Simulation summary

r2SCAN+SOC predicts that ZrTi3Pt4Pd8 (space group I4/mmm) (remark: doubtful: the average over energy may be far from the value at the Fermi level itself, and can even change the other way) has a DOS near EF (about ±0.4 eV) of 0.561 states/eV per atom.

PET-OMat-S (machine-learned potential) gives the Ir-Co compound IrCo (space group I41/amd) a G_Hill of 147.7 GPa, a polycrystalline Young's modulus (Hill) of 348.7 GPa, a stiffness matrix element C11 of 315.6 GPa, a stiffness matrix element C12 of 128.6 GPa, a stiffness matrix element C13 of 105.8 GPa and a stiffness matrix element C33 of 327.2 GPa.

HSEsol gives the (110) surface of Nb-Ni compound Nb8Ni (space group I4/mmm) (film 20.3 angstroms in thickness) a computed band-gap energy of 0.0 eV.

HSE06 hybrid DFT gives a neutral O interstitial in RuPd7 (space group Fm-3m) (32-atom cell) a DOS near EF (about ±0.4 eV) of 1.033 states/eV per atom.

MACE-MPA-0 (machine-learned potential) predicts that Nb substituting for Ti (15-fold site) in Ti3Pt2Si3 (space group Cmcm) (1 in 18) has a substitutional energy of 0.5 eV.

HSE06 hybrid DFT predicts that a neutral N-site vacancy (VN) (site 1 of 6) in scandium indium gallium nitride (Sc3In2GaN6) (space group Amm2) (calculated in a cell of 24 atoms) has a computed maximum bandgap in the neighbourhood of the Fermi energy of 0.782 eV and a computed electronic gap between occupied and empty levels of 0.000 eV.

r2SCAN+SOC predicts that the (100) surface of Mg2Au2Ag (space group P4/mbm) (11.2 Å film) has a workfunction of 3.9 eV.

r2SCAN+SOC gives the (100) surface of SrIr2SnSb (space group P4/nmm) (4.4 Å film) a computed band-gap energy of 0.0 eV.

HSE06 hybrid DFT gives As replacing Se (AsSe) (site 2 of 4) in Ta2WSe4Te2 (space group P3m1) (1 out of 16) (remark: doubtful: it includes the strain energy of another functional's geometry) a substitutional energy of 1.7 eV.

r2SCAN meta-GGA gives a neutral Cu interstitial (Cu_i) in NaRa2O6At (space group Fm-3m) (calculated in a cell of 30 atoms) a displacement d_max of the most displaced host atom of 0.428 Å.

PET-OMat-S (machine-learned potential) predicts that KGeVCl6 (space group P312) has a softest optical mode frequency at q = 0 (negative if unstable) of 20.76 cm⁻¹.

BEEF-vdW gives a neutral Co-site vacancy (VCo) (next to 9 Co and 3 Fe) in Fe-Co compound FeCo3 (space group R-3m) (calculated in a cell of 36 atoms) a DOS near EF (about ±0.4 eV) of 1.098 states/eV per atom, a spin polarization P close to the Fermi level of -57.04 %, a M_tot per cell of 64.7 Bohr magnetons and a largest single-site spin moment (m_max) of 2.470 Bohr magnetons.

BEEF-vdW predicts that a neutral H interstitial (H_i) in calcium indium oxide (Ca6InO8) (space group Fm-3m) (30-site supercell, all Δμ = 0 relative to the elemental phases) (remark: doubtful: it includes the strain energy of another functional's geometry) has a defect formation energy of -2.1 eV.

r2SCAN meta-GGA predicts that a neutral F interstitial in BaUO4 (space group Pbcm) (24-atom cell) has a M_tot per cell of 0.998 Bohr magnetons and a largest single-site spin moment (m_max) of 0.613 Bohr magnetons.

DFT-LDA predicts that a neutral O-site vacancy (VO) (site 1 of 3) in strontium niobium oxide (Sr3Nb2O7) (space group I4/mmm) (24-site supercell, all Δμ = 0 relative to the elemental phases) (remark: doubtful: it includes the strain energy of another functional's geometry) has a defect formation energy of 7.0 eV.

AM05 gives a neutral Li-site vacancy (VLi) (site 2 of 2) in sodium lithium indium fluoride (NaLi2InF6) (space group R3) (calculated in a cell of 40 atoms) a M_tot per cell of 1 Bohr magnetons and a largest single-site spin moment (m_max) of 0.080 Bohr magnetons.

r2SCAN meta-GGA gives yttrium bismuth telluride (Y4BiTe3) (space group I4/mmm) a unit-cell edge length a of 6.202 Å, a c of 12.42 Å, a D_calc of 6.586 g/cc, a mean NN distance of 3.101 Å and a shortest interatomic distance d_min of 3.101 Å.

r2SCAN meta-GGA gives Cd substituting for Al (3-fold site) in Ga2AlN2As (space group P3m1) (1 in 6) a substitutional energy of 0.7 eV.

HSEsol predicts that Ti8Al2CN3O2 (space group Cm) has a computed band-gap energy of 0.0 eV.

DFT (PBEsol) gives a neutral Mg-site vacancy (VMg) (site 1 of 3) in ordered Mg0.375Cd0.625Te (space group Pm) (calculated in a cell of 32 atoms) a computed maximum bandgap in the neighbourhood of the Fermi energy of 1.076 eV and a computed electronic gap between occupied and empty levels of 0.000 eV.

r2SCAN+rVV10 gives the Co-Ni-Cu compound CoNi2Cu5 (space group Pm) a DOS near EF (about ±0.4 eV) of 0.646 states/eV per atom, a spin polarization P close to the Fermi level of -49.14 % and a largest single-site spin moment (m_max) of 2.020 Bohr magnetons.

r2SCAN meta-GGA predicts that the KCdSbCl6 (11-20) surface (space group P312) (film 10.3 angstroms in thickness) has a computed band-gap energy of 3.6 eV.

PBEsol+DMFT predicts that the (100) surface of Y-Rh-Sn compound YRh2Sn (space group I4/mmm) (film 4.5 angstroms in thickness) has a largest lasting magnetic moment of any d shell in the paramagnetic regime of 0.032 Bohr magnetons, a max. d-shell μ_inst of 1.150 Bohr magnetons and a quasiparticle mass enhancement of 1.097.

DFT (PBEsol) predicts that Ni replacing Fe (NiFe) in Fe-Co-Pt compound FeCoPt2 (space group Cmmm) (1 out of 8) has a DOS near EF (about ±0.4 eV) of 0.989 states/eV per atom, a spin polarization P close to the Fermi level of -49.33 %, a M_tot per cell of 42.64 Bohr magnetons and a largest single-site spin moment (m_max) of 3.045 Bohr magnetons.

DFT-LDA predicts that CdIn7P4As3Sb (space group P1) (two dopants in close proximity) (remark: doubtful: it includes the strain energy of another functional's geometry) has an energy change ΔE on forming the pair from isolated defects of 0.296 eV.

PBEsol+D3(BJ) predicts that Cd3Zn6Se3AsTe5 (space group P1) (two dopants in close proximity) has a computed maximum bandgap in the neighbourhood of the Fermi energy of 0.643 eV and a computed electronic gap between occupied and empty levels of 0.000 eV.

TASK gives the (100) surface of Zr-Rh-Au compound Zr2RhAu6 (space group C2/m) (film 12.0 angstroms in thickness) a DOS near EF (about ±0.2 eV) of 0.544 states/eV per atom.

r2SCAN+rVV10 gives neutral Ni on the Zn site (NiZn) (next to 10 Zn) in Y-Ni-Zn compound YNiZn11 (space group P-1) (calculated in a cell of 26 atoms) a DOS near EF (about ±0.4 eV) of 0.390 states/eV per atom.

DFT (PBEsol) gives the Pd-Zn-In compound Pd2ZnIn2 (space group P4/mbm) (remark: without LO-TO splitting) a top zone-centre optical mode of 205 cm⁻¹.

HSE06 hybrid DFT predicts that Cl replacing I (ClI) in SrFeO6I (space group P312) (1 out of 6) (remark: not the ground state) has a computed maximum bandgap in the neighbourhood of the Fermi energy of 2.723 eV, a computed electronic gap between occupied and empty levels of 2.723 eV, a M_tot per cell of 30 Bohr magnetons and a largest single-site spin moment (m_max) of 4.167 Bohr magnetons.

r2SCAN+SOC predicts that the (001) surface of barium copper selenide (BaCuSe2) (space group P4/nmm) (film 9.4 angstroms in thickness) has a DOS near EF (about ±0.2 eV) of 0.460 states/eV per atom.

Experimentally, Nb5GaSn2 (I4/mcm) has a volume of 18.13 Å³/atom (diffraction). DFT (PBEsol) predicts that the Nb-Ga-Sn compound Nb5GaSn2 (space group C2/c) (remark: doubtful: it relaxed to a cell whose proportions differ from the given one's by over 8%) has a volume per atom of 18 Å3/atom.